DFT results

Crystal & Space group & System & Method & Remark & Result & experimental value \\
\hline
Hf6N2O & P-31m & - & rev-vdW-DF2 & - & density of states within about 0.4 eV of the Fermi level 0.664 states/eV per atom & - \\
Pb$_{2}$ZnS$_{3}$ & Immm, no. 71 & - & mBEEF & doubtful & hole mass (harmonic mean over directions) 0.301 m_e & - \\
CsRbPtH$_{2}$ & R3m, no. 160 & - & RPA@r2SCAN & - & formation energy -0.33 eV/atom & - \\
FeCo$_{4}$Mn & P6/mmm, no. 191 & -1.2% axial strain in the [0001] direction & OFR2 & doubtful & magnetic moment 0.69 μB/atom & - \\
AgNi$_{5}$ & Pmmm, no. 47 & - & BEEF-vdW & - & volume 12.3 Å³/atom & - \\
Fe$_{3}$SnAl$_{2}$ & P4/mmm, no. 123 & same cell size and shape as Fe$_{3}$GaAl$_{2}$ & DFT (PBEsol) & - & density of states within about 0.2 eV of the Fermi level 0.856 states/eV per atom; spin polarisation near the Fermi level -47.52 %; largest spin moment on one atom 0.648 μB & - \\
BaPbS$_{2}$ & Pm, no. 6 & - & DFT (r2SCAN) & - & mean distance from the Pb site to its 3 nearest neighbours 2.814 Å & - \\
MgHg4SSeTe3 & Cm & - & PET-MAD-S 1.6+D3(BJ) (machine-learned potential) & - & bulk modulus 44 GPa & - \\
Zr$_{4}$MgSiC$_{2}$ & P-6m2, no. 187 & - & hybrid DFT (HSE06) & - & density of states within about 0.2 eV of the Fermi level 0.361 states/eV per atom & - \\
Sc$_{2}$Se$_{3}$ & Pnma, no. 62 & biaxial ε$_{∥}$ = +4.5%, (001) plane & SevenNet-0 (machine-learned potential) & without LO-TO splitting & highest zone-center phonon 236 cm-1 & - \\
S & C222$_{1}$, no. 20 & - & PBEsol+D3(BJ) & - & volume 21.6 Å³/atom & S (Fddd): volume 25.52 Å³/atom (diffraction) \\
Ti$_{4}$NbWAl$_{6}$ & C2/m, no. 12 & - & hybrid DFT (HSE06) & - & volume 15.8 Å³/atom & - \\
InGa$_{3}$Te$_{2}$Se$_{2}$ & R3m, no. 160 & - & rVV10 & - & formation energy -0.38 eV/atom & - \\
Ba2AuAlO4 & P4/mmm & - & DFT (PBEsol) & - & formation energy -2.42 eV/atom & - \\
VPd$_{2}$Zn & P4/mmm, no. 123 & - & DFT-LDA & - & density of states within about 0.2 eV of the Fermi level 0.565 states/eV per atom; mean Fermi velocity 4.361 10⁵ m/s & - \\
Ba₂LaRuO₆ & P1̄, No. 2 & P = 16 GPa & r2SCAN+D3(BJ)-ATM & not the ground state & largest spin moment on one atom 1.749 μB & Ba2LaRuO6 (P-1) at ambient pressure: ordered moment 1.96 μB (powder, for Ru, neutron diffraction) \\